Ga2CS (space group R3m) by PET-OMat-S (machine-learned potential) => G_H 52.75 GPa, Hill-averaged Young's modulus 130.0 GPa, C11 196.2 GPa, C12 52.21 GPa, C13 29.36 GPa, C33 131.9 GPa
SnPbSi2O8 (space group Pmmm) by MACE-MPA-0 (machine-learned potential) => G_H 86.91 GPa, Hill-averaged Young's modulus 225.4 GPa
ordered ZnS0.2Te0.8 (space group R3m) by PET-MAD-S 1.6 (machine-learned potential) => G_H 25.60 GPa, Hill-averaged Young's modulus 65.74 GPa, Hill-averaged Poisson ratio 0.284, longitudinal wave velocity of the polycrystalline aggregate 3.962 km/s, polycrystalline transverse sound velocity 2.175 km/s, Debye temperature from elastic wave velocities 241.6 K
orthorhombic PtSi by SevenNet-0 (machine-learned potential) => G_H 28.05 GPa, Hill-averaged Young's modulus 79.19 GPa
CaZrO3 (space group R-3) by rigid-ion Morse (force field) => G_H 60.93 GPa, Hill-averaged Young's modulus 159.9 GPa, total energy with respect to the Pm-3m structure -59.97 meV/atom, Hill-averaged Poisson ratio 0.312, longitudinal wave velocity of the polycrystalline aggregate 7.227 km/s, polycrystalline transverse sound velocity 3.774 km/s [experiment: CaZrO3 (Pnma): Young's modulus 180 GPa (ceramic)]
Ga4Se3S (space group P3m1) by r2SCAN+D3(BJ) => G_H 20.27 GPa, Hill-averaged Young's modulus 50.33 GPa, C11 107.8 GPa, C12 27.88 GPa, C13 9.11 GPa
Pb6SnTe7 (space group R-3) by SevenNet-0 (machine-learned potential) => G_H 21.49 GPa, Hill-averaged Young's modulus 54.35 GPa, C11 65.99 GPa, C12 19.10 GPa, C13 30.22 GPa, C33 54.71 GPa
zincblende Si0.5Ge0.5 (space group F-43m) by GFN1-xTB (tight binding) => G_H 38.98 GPa, Hill-averaged Young's modulus 99.93 GPa, total energy with respect to the I-4m2 structure 20.81 meV/atom, Hill-averaged Poisson ratio 0.282, empirical Vickers hardness estimate 5.886 GPa
IrCu (space group P4/mmm) by MACE-MPA-0 (machine-learned potential) => G_H 65.58 GPa, Hill-averaged Young's modulus 178.8 GPa, C11 356.0 GPa, C12 175.4 GPa, C13 186.0 GPa, C33 219.1 GPa
PbCdSSe (space group R3m) by MACE-MPA-0 (machine-learned potential) => G_H 18.08 GPa, Hill-averaged Young's modulus 48.35 GPa, C11 73.71 GPa, C12 40.82 GPa, C13 35.82 GPa, C33 73.06 GPa
Cd5S4Se (space group Cm) by PET-OMat-S (machine-learned potential) => G_H 17.13 GPa, Hill-averaged Young's modulus 46.22 GPa, Hill-averaged Poisson ratio 0.349, longitudinal wave velocity of the polycrystalline aggregate 3.943 km/s, polycrystalline transverse sound velocity 1.898 km/s, Debye temperature from elastic wave velocities 212.1 K
Si by GFN1-xTB (tight binding) => G_H 46.97 GPa, Hill-averaged Young's modulus 118.8 GPa, C11 129.3 GPa, C12 61.36 GPa, C44 58.38 GPa, Hill-averaged Poisson ratio 0.264 [experiment: shear modulus 66.2 GPa, Young's modulus 179 GPa (diamond cubic, 298 K), C11 167.5 GPa (298 K), C12 63.93 GPa (diamond, 298 K, p-type, 410 ohm cm, ultrasound), C44 79.6 GPa (diamond, single crystal, pure), Poisson's ratio 0.28 (diamond cubic, 300 K, (100) orientation)]
InN by r2SCAN+rVV10 => G_H 55.61 GPa, Hill-averaged Young's modulus 147.6 GPa, C11 223.8 GPa, C12 113.3 GPa, C13 94.28 GPa, C33 230.4 GPa [experiment: C12 104 GPa (wurtzite, 300 K); InN (P63mc): C11 225 GPa (film, grazing-incidence inelastic x-ray scattering), C13 108 GPa (film, grazing-incidence inelastic x-ray scattering), C33 265 GPa (film, grazing-incidence inelastic x-ray scattering)]
Y2TiSiO7 (space group Cm) by MACE-MPA-0 (machine-learned potential) => G_H 39.09 GPa, Hill-averaged Young's modulus 105.1 GPa, Hill-averaged Poisson ratio 0.345, longitudinal wave velocity of the polycrystalline aggregate 6.539 km/s, polycrystalline transverse sound velocity 3.185 km/s, Debye temperature from elastic wave velocities 438.6 K
InAl2Sb3 (space group I-4m2) by PET-OMAD-S (machine-learned potential) => G_H 24.99 GPa, Hill-averaged Young's modulus 63.67 GPa, C11 86.81 GPa, C12 19.04 GPa, C13 35.60 GPa, C33 68.13 GPa
YInAl2N4 (space group P4/mmm), on the lattice of ScInAl2N4 by PET-OMat-S+D3(BJ) (machine-learned potential) => G_H 159.1 GPa, Hill-averaged Young's modulus 399.1 GPa, C11 497.8 GPa, C12 165.7 GPa, C13 159.2 GPa, C33 474.7 GPa